{"compound": "Co5Ti3B2", "space_group": "P4/mbm", "method": "r²SCAN", "formation enthalpy [eV atom⁻¹]": -0.48}
{"compound": "Ra2OsO6", "space_group": "Fm-3m", "method": "r²SCAN", "formation enthalpy [eV atom⁻¹]": -2.04}
{"compound": "Ba2GeTe2F2", "space_group": "P-4m2", "method": "r²SCAN+rVV10", "formation enthalpy [eV atom⁻¹]": -2.36}
{"compound": "CoCuBrCl3", "space_group": "P1", "method": "r²SCAN+U+rVV10", "formation enthalpy [eV atom⁻¹]": -0.72}
{"compound": "ThSe4Br6", "space_group": "P-1", "method": "r²SCAN+rVV10", "formation enthalpy [eV atom⁻¹]": -0.92}
{"compound": "In2ScYTe4", "space_group": "P2/m", "method": "r²SCAN+rVV10", "formation enthalpy [eV atom⁻¹]": -1.06}
{"compound": "SnSb2Te4", "space_group": "R-3m", "method": "r²SCAN+rVV10", "formation enthalpy [eV atom⁻¹]": -0.18, "experiment": "formation enthalpy = -143.6 kJ/mol, or -0.2126 eV/atom (powder, 298 K, EMF of concentration cells)"}
{"compound": "GaZr4C2Sb", "space_group": "P-6m2", "method": "r²SCAN", "formation enthalpy [eV atom⁻¹]": -0.86}
{"compound": "Rb2Na2SeS", "space_group": "P4mm", "method": "r²SCAN+rVV10", "formation enthalpy [eV atom⁻¹]": -1.30}
{"compound": "RuMg2NaH7", "space_group": "P63/mmc", "method": "r²SCAN", "formation enthalpy [eV atom⁻¹]": -0.39}
{"compound": "MgSr2Se3", "space_group": "Pnma", "method": "r²SCAN+rVV10", "formation enthalpy [eV atom⁻¹]": -2.03}
{"compound": "Mn3Rh2Te8", "space_group": "C2/m", "method": "r²SCAN+rVV10", "formation enthalpy [eV atom⁻¹]": -0.38}
{"compound": "LuScS2Br2", "space_group": "Pmm2", "method": "r²SCAN+rVV10", "formation enthalpy [eV atom⁻¹]": -2.16}
{"compound": "delta-Er2S3", "method": "r²SCAN", "formation enthalpy [eV atom⁻¹]": -2.40}
{"compound": "Cu6RhNiSr2", "space_group": "R-3", "method": "r²SCAN", "formation enthalpy [eV atom⁻¹]": 0.00}
{"compound": "La3PdAl3Si2", "space_group": "P-62m", "method": "r²SCAN", "formation enthalpy [eV atom⁻¹]": -0.73}
{"compound": "YTl9Se6", "space_group": "I4/m", "method": "r²SCAN+rVV10", "formation enthalpy [eV atom⁻¹]": -0.71}
{"compound": "K2RbCsOBr2", "space_group": "I4mm", "method": "r²SCAN+rVV10", "formation enthalpy [eV atom⁻¹]": -1.68}
{"compound": "Li2FeHP2O8", "space_group": "P21", "method": "r²SCAN+U", "formation enthalpy [eV atom⁻¹]": -2.30}
{"compound": "Li3MnVP2O8F2", "space_group": "P-1", "method": "r²SCAN+U", "formation enthalpy [eV atom⁻¹]": -2.67}
{"compound": "KGdTeSe", "space_group": "R3m", "method": "r²SCAN+rVV10", "formation enthalpy [eV atom⁻¹]": -1.82}
{"compound": "Ra2SrS3", "space_group": "P-3m1", "method": "r²SCAN+rVV10", "formation enthalpy [eV atom⁻¹]": -2.33}
{"compound": "Ag2Mg9Ca3", "space_group": "Immm", "method": "r²SCAN", "formation enthalpy [eV atom⁻¹]": -0.07}
{"compound": "Ag2CoSc6", "space_group": "Amm2", "method": "r²SCAN", "formation enthalpy [eV atom⁻¹]": -0.14}